MnCrO3(OH) [P21] | r2SCAN+rVV10 | modulus of elasticity in shear 130 GPa | Young's modulus 323 GPa
LiLuSi [P-62m], non-spin-polarized | r²SCAN | modulus of elasticity in shear 57 GPa | Young's modulus 134 GPa
Rb5Au4S8Cl [Pmmm] | r²SCAN | modulus of elasticity in shear 11 GPa | Young's modulus 29 GPa
Ba2CrO3I [P4/nmm] | r2SCAN+rVV10 | modulus of elasticity in shear 30.8 GPa | Young's modulus 75.8 GPa
TaNb3 [Fm-3m] | PBE | modulus of elasticity in shear 40 GPa | Young's modulus 110 GPa
HgF [I4/mmm] | r2SCAN+rVV10 | modulus of elasticity in shear 17 GPa | Young's modulus 47 GPa
Li3Zr4As5 [P-3m1] | r²SCAN | modulus of elasticity in shear 63 GPa | Young's modulus 155 GPa
BePdF6 [P-1] | r2SCAN+rVV10 | modulus of elasticity in shear 23 GPa | Young's modulus 55 GPa
Tb2Ti2O5S2 [I4/mmm] | PBE | modulus of elasticity in shear 61 GPa | Young's modulus 160 GPa
CaAgUCl6 [P-6] | r2SCAN+rVV10 | modulus of elasticity in shear 20 GPa | Young's modulus 52 GPa
CaPbTeO6 [P42nm] | r²SCAN | modulus of elasticity in shear 59 GPa | Young's modulus 155 GPa
MnCu2Zn [Fm-3m] | r²SCAN | modulus of elasticity in shear 40 GPa | Young's modulus 108 GPa
YCo2B2 [Fddd] | PBE | modulus of elasticity in shear 56.3 GPa | Young's modulus 152 GPa
BaGa4 [I4/mmm] | r²SCAN | modulus of elasticity in shear 37 GPa | Young's modulus 90 GPa
orthorhombic Ga2Se3 | r2SCAN+rVV10 | modulus of elasticity in shear 24 GPa | Young's modulus 58 GPa [observed: Ga2Se3 (F-43m): Young's modulus 60.5 GPa (Berkovich nanoindentation)]
NbPtB [Cmcm] | r²SCAN | modulus of elasticity in shear 134.2 GPa
EuMgPd2 [Fm-3m] | PBE | modulus of elasticity in shear 7 GPa | Young's modulus 21 GPa
Gd2Ru6BC [Fm-3m] | r²SCAN | modulus of elasticity in shear 112 GPa | Young's modulus 287 GPa
NaCrTiO4 [Pmma] | r²SCAN | modulus of elasticity in shear 49 GPa | Young's modulus 125 GPa
HfPtGa5 [P4/mmm] | r²SCAN | modulus of elasticity in shear 34 GPa | Young's modulus 92 GPa
GdNb2B2H4 [Cmmm] | r²SCAN | modulus of elasticity in shear 101 GPa | Young's modulus 254 GPa
La2CoSnO6 [P21/c] | r2SCAN+U | modulus of elasticity in shear 64 GPa | Young's modulus 168 GPa
CaIrSb [Pnma] | r²SCAN | modulus of elasticity in shear 38 GPa | Young's modulus 102 GPa
RePSe [P21/c] | r²SCAN | modulus of elasticity in shear 130 GPa | Young's modulus 308 GPa